First-principles data

PBE+D3(BJ) predicts that TiPd4AlI2 (space group Imm2) (+2.4% biaxial strain in the (001) plane) has a longest Pd–X distance (X = first-shell neighbor) of 2.876 angstrom and a lattice strain Δd/d_0 of the (001) planes of -3.170 %. PET-OMat-S+D3(BJ) (machine-learned potential) predicts that monoclinic CdHgZn2S4 (space group Cm, #8) (-1.2% (010) biaxial strain) has an energy relative to the unstrained structure of 2.090 meV/atom and a direction-averaged in-plane stress σ_ip (positive for tension) of -1.205 GPa. TPSS predicts that tetragonal LaYFe2O6 (space group P4/mmm, #123) has a density of states N(E) averaged over approximately E_F ± 0.2 eV of 0.497 states/eV per atom, a near-E_F spin polarization of -64.23 % and a largest local magnetic moment (spin contribution) of 2.593 μ_B. PBEsol predicts that monoclinic NaScMn4As4 (space group C2/m, #12) has a V/N of 16 Å3/atom. PBEsol gives Sc4Te2Se (space group R-3m) (-1% biaxial strain in the (0001) plane) a cell parameter a of 3.786 angstrom, a lattice parameter c of 39.35 angstrom, a D_calc of 5.242 g/cc, a mean nearest-neighbor separation of 2.805 angstrom, a minimum first-shell distance around Sc of 2.672 angstrom and a longest Sc–X distance (X = first-shell neighbor) of 3.239 angstrom. PBE0@PBE gives a 2D form of HfZrS4 (isotropic in-plane strain of +1.5%) a calculated VBM–CBM gap of 3.1 eV. PBEsol predicts that cubic BaPbTi2O6 (space group Fm-3m, #225) has a V/N of 12 Å3/atom. LDA predicts that Fe2CoNi (space group P4/mmm) (-0.75% biaxial strain in the (001) plane) has a calculated VBM–CBM gap of 0.0 eV. SevenNet-l3i5 (machine-learned potential) gives Ba2SrTi3O9 (space group Cmmm) (remark: without LO-TO splitting) a highest Γ-point phonon frequency of 704 1/cm. rev-vdW-DF2 predicts that CuSn2GeO4 (space group Cm) has a density of states N(E) averaged over approximately E_F ± 0.2 eV of 0.454 states/eV per atom, a near-E_F spin polarization of -7.10 % and a largest local magnetic moment (spin contribution) of 0.193 μ_B. PBEsol gives cubic Sn3Si5 (space group P-43m, #215) a cell parameter a of 5.849 angstrom, a D_calc of 4.122 g/cc, a mean nearest-neighbor separation of 2.468 angstrom, a minimum first-shell distance around Si of 2.400 angstrom and a longest Si–X distance (X = first-shell neighbor) of 2.580 angstrom. PBEsol gives tetragonal PbZnSSe (space group P4/mmm, #123) a density of states N(E) averaged over approximately E_F ± 0.2 eV of 0.196 states/eV per atom, an average Fermi velocity of 7.740 10⁵ m/s, a G_H of 29.41 GPa, a Hill-averaged Young's modulus of 76.35 GPa, a single-crystal elastic constant C11 of 91.62 GPa and a single-crystal elastic constant C12 of 56.22 GPa. PBE+D3(BJ) predicts that monoclinic Ta2WS6 (space group Cm, #8) (+1% (001) biaxial strain) has a V/N of 18 Å3/atom. PBE predicts that orthorhombic In3AsSb2 (space group Imm2, #44) (+2.25% (001) biaxial strain) has an energy relative to the unstrained structure of 5.857 meV/atom and a direction-averaged in-plane stress σ_ip (positive for tension) of 1.197 GPa. LDA gives Pt2Mo-type VNi2 (space group Immm) (+2% uniaxial strain along [100]) a V/N of 11 Å3/atom. In the lab, unstrained VNi2 (Immm) shows a volume of 11.57 Å³/atom (diffraction). PBE+SOC predicts that HfTaSnS6 (space group P3m1) (at 4 GPa) has a density of states N(E) averaged over approximately E_F ± 0.2 eV of 0.247 states/eV per atom. PBEsol gives tetragonal RhCuAl4 (space group I422, #97) (uniaxial [001] strain of -2%) a lattice parameter c of 4.891 angstrom. LDA predicts that Ga5Al3S8 (space group P3m1) has a reciprocal of the direction-averaged inverse hole effective mass of 0.478 m_0. MACE-MPA-0 (machine-learned potential) gives tetragonal SrTi3O6 (space group P4/mmm, #123) (remark: without LO-TO splitting) a highest Γ-point phonon frequency of 722 1/cm. PBE+U gives orthorhombic Na2CaFeF7 (space group Ima2, #46) a V/N of 15 Å3/atom. PBEsol gives monoclinic Sr2SnRuO6 (space group C2/m, #12) an enthalpy of formation of -2.1 eV atom⁻¹. PBEsol predicts that monoclinic Sb2RuFeO6 (space group C2/m, #12) (under 10 GPa) has a calculated VBM–CBM gap of 0.0 eV. PBEsol predicts that Ni8SiGe7 (space group Pm) (+0.8% biaxial strain in the (001) plane) has an energy relative to the unstrained structure of 1.220 meV/atom and a direction-averaged in-plane stress σ_ip (positive for tension) of 2.002 GPa. GFN1-xTB (tight binding) predicts that Si4GeC2Sn (space group Pm) (+1.5% biaxial strain in the (100) plane) has a V/N of 17 Å3/atom.